Computed values

compound; symmetry; case; method; remark; result; lab value
ZrZn₂Al intermetallic; No. 123; on the lattice of ZrZn2Ga; GGA-PBE; -; "density of electronic states g(E) within roughly 0.2 eV on either side of the Fermi level 0.318 states/eV per atom; average v_F 6.142 10⁵ m/s; G_Hill 67.41 GPa; E_VRH 165.0 GPa; elastic tensor component C11 175.9 GPa; elastic tensor component C12 75.21 GPa"; -
Sn2ScTaO6; Fm-3m; at 20 GPa; GGA-PBE; -; volume per atom 12 Å³/atom; -
Mn2SO4; P2/c; on the lattice of Zn2SO4; GGA-PBEsol; -; total magnetic moment per atom 1.4 μB per atom; -
barium copper oxide BaCuO₂; No. 65; -; GGA-PBEsol; -; "density of electronic states g(E) within roughly 0.2 eV on either side of the Fermi level 0.359 states/eV per atom; ΔE relative to Cmcm 89.34 meV per atom"; -
A15 V₃Ge; No. 223; -3% biaxial strain in the (001) plane; GGA-PBEsol; -; volume per atom 13 Å³/atom; unstrained V3Ge (Pm-3n): volume = 13.55 Å³/atom (diffraction)
nickel oxide NiO; No. 166; -; GGA-PBEsol; -; bulk elastic modulus 223 GPa; bulk modulus = 173.7 GPa (298 K, Voigt-Reuss-Hill average of measured pseudocubic elastic constants)
lanthanum manganese iron silicide La₄Mn₃FeSi₄; No. 25; -1.5% biaxial strain in the (001) plane; GGA-PBEsol; -; total magnetic moment per atom 0.5 μB per atom; -
rock-salt LiBr; No. 225; -; PET-OMAD-S+D3(BJ) (machine-learned potential); -; "polycrystalline longitudinal sound velocity 3.957 km s⁻¹; polycrystalline shear wave velocity 2.407 km s⁻¹; Θ_D (elastic) 298.4 K"; longitudinal speed of sound = 3.621 km/s (isotropic speed), transverse speed of sound = 2.072 km/s (NaCl structure, polycrystal, derived from elastic constants and density, VRH average), Debye temperature = 274 K (NaCl structure, from elastic constants, near 0 K)
TlI-type SnS; -; -; HSE; -; calculated bandgap 0.6 eV; SnS (orthorhombic, Pnma): band gap = 1.08 eV (single crystal, 300 K, indirect, optical absorption)
iron antimonide FeSb; No. 194; -; MACE-MPA-0 (machine-learned potential); -; volume per atom 18 Å³/atom; -
iridium nickel silicide Ir₂NiSi₆; No. 71; -; SCAN; doubtful: it includes the strain energy of another functional's geometry; ΔH_f -0.5 eV/atom; -
cinnabar CdTe; No. 152; -; GGA-PBE; -; ΔH_f -0.3 eV/atom; CdTe (F-43m): formation enthalpy = -24.3 kcal/mol (298 K)
Pb4SeTe3; R-3m; +3% uniaxial strain along [11-20]; PET-MAD-S 1.6 (machine-learned potential); -; "strain energy 3.217 meV per atom; stress along the uniaxial loading direction (positive for tension) 1.058 GPa"; -
PtNiAl₂ intermetallic; No. 31; -3% biaxial strain in the (100) plane; GGA-PBEsol; -; "lattice parameter a 4.228 Å; b-axis lattice constant 4.978 Å; c lattice constant 4.991 Å; density 9.728 g/cm^3; mean nearest-neighbor separation 2.444 Å; shortest Pt nearest-neighbour distance 2.469 Å"; -
Pb₃Si₂C₃; No. 156; -; rev-vdW-DF2; -; volume per atom 18 Å³/atom; -
NbRuCoAl intermetallic; No. 99; -0.8% biaxial strain in the (001) plane; DFT-LDA; -; "density of electronic states g(E) within roughly 0.2 eV on either side of the Fermi level 0.752 states/eV per atom; average v_F 2.856 10⁵ m/s"; -